{"formula": "β-barium hexafluorozirconate", "experiment": "volume 15.02 Å³/atom (293 K, diffraction)", "xc": "PBEsol", "volume [Å³ per atom]": 14.8}